## LaNiO₂ in P4/mmm, #123
r2SCAN+U+rVV10 results
energy of formation: -2.44 eV per atom

## BaMg₇Cd₂ in P6/mmm, #191
r2SCAN results
volume: 25.5 Å³ per atom

## CsInSe2 in C2/c
r2SCANh results
net moment: 0.00 μB per atom

## cobalt metaborate (CoB₂O₄) in I4̄2d, #122
r2SCAN+U results
density: 4.43 g/cm³
energy above competing phases: 262 meV/atom

## NaGaSeS in Cc, #9
G₀W₀@r2SCAN results
theoretical excess of the least direct gap over the band gap by G0W0, before the exciton: 0.00 eV

## AsSeI in P3m1, #156
HSE06 results
theoretical band gap: 1.72 eV

## CaLa3Ni4O12 in Im-3, double counting: following, kelvin: 600
PBEsol+DMFT at 600 K results
magnetic ions' share of the states at the poorer edge of the gap by DMFT, taken as 0 if there is no gap or a wide band sets it: 0.0 %

## YRhGe in Pnma, #62
r2SCAN results
Young's modulus: 157 GPa

## La₂Pt₇ in R3̄m, #166, no spin
r2SCAN results
volume: 19.1 Å³ per atom

## NaAgGa₂O₄ in I4̄, #82
HSE06 results
theoretical least direct gap: 2.90 eV

## RbMn4As3 in P4/mmm, transition: Néel
r2SCAN linear response results
Curie-Weiss temperature by linear response: -2509 K

## ZrH3 in Pm-3n
the learned potential PET-MAD, at its own relaxed structure and not DFT's results
volume, as a learned potential alone relaxes it: 6.86 Å³ per atom
formation energy, as a learned potential alone relaxes it: -0.494 eV per atom
energy above rivals, as a learned potential alone relaxes it: 45 meV per atom

## Sr₃Fe₂O₇ in I4/mmm, #139
r2SCAN+U results
volume: 12.4 Å³ per atom
measured: Sr3Fe2O7 (P4/mmm): volume 12.60 Å³/atom (diffraction)

## Mg2Ni3P in R-3m
PBE results
net moment: 0.00 μB per atom

## Cs₂MnPdCl₆ in Cmcm, #63
r2SCAN+U+rVV10 results
volume: 25.7 Å³ per atom

## TiFePt₂ in P4/mmm, #123
r2SCAN results
volume: 14.4 Å³ per atom

## titanium monosulphide (TiS) in P6₃/mmc, #194, no spin
PBE results
shear modulus: 86 GPa
Young's modulus: 215 GPa

## barium orthovanadate (Ba₃V₂O₈) in R3̄m, #166
PBE results
density: 5.03 g/cm³
energy above competing phases: -112 meV/atom
cohesive energy: 6.08 eV/atom
measured: density 5.14 g/cm³

## LiTl₂CoCl₆ in Fm3̄m, #225
r2SCAN+rVV10 results
density: 5.17 g/cm³
energy above competing phases: 42 meV/atom
cohesive energy: 3.20 eV/atom

## Li₂CoF₄ in Cmmm, #65
PBE results
theoretical band gap: 0.59 eV

## ScNiGeSi in Cmcm
r2SCAN results
volume: 15.5 Å³ per atom

## TaHS₂ in P3m1, #156
PBE results
exfoliation energy: 37.5 meV/Å²

## RuP2O7 in P21
r2SCAN results
largest atomic moment: 1.13 μB
magnetisation: 0.00 T
lead of parallel spins over the best other order: -16.3 meV per magnetic atom

## thiospinel NiRh₂S₄
r2SCAN results
energy of formation: -0.59 eV per atom

## Tl₂ZnSiTe₄ in I4̄2m, #121
r2SCAN results
net moment: 0.00 μB per atom

## CdPdF6 in R-3
r2SCAN+rVV10 results
shear modulus: 19 GPa
Young's modulus: 50 GPa

## BaSr3Co4O12 in P-1
r2SCAN+U results
net moment: 0.63 μB per atom

## EuZnF₄ in I4₁/a, #88
HSE06 results
band gap by HSE06: 1.43 eV

## orthorhombic BiSbSe₃
a Pourbaix diagram (r2SCAN+D4, with tabulated energies of ions and oxides) results
largest share of its atoms other than O and H that dissolve or leave as gas at pH 7 from −0.7 to 0.7 V: 80 %
volume of the solids with oxygen that it turns into where it is least stable at pH 7 from −0.7 to 0.7 V, over its own: 0.0
largest driving force to decompose in water at pH 7 from −0.7 to 0.7 V: 1.01 eV per atom

## BaRh₂Sb₂ in I4/mmm, #139
r2SCAN results
shear modulus: 25 GPa
Young's modulus: 67 GPa

## Rb3Cu4Br12 in Im-3m
r2SCAN+rVV10 results
shear modulus: 17 GPa
Young's modulus: 45 GPa

## CsCo2Cl5 in P31m
r2SCAN+U+rVV10 fit to orders results
magnon bandwidth by the fit to orders: 8 meV
Curie-Weiss temperature by the fit to orders: -43 K
magnon speed by the fit to orders: 3.2 km/s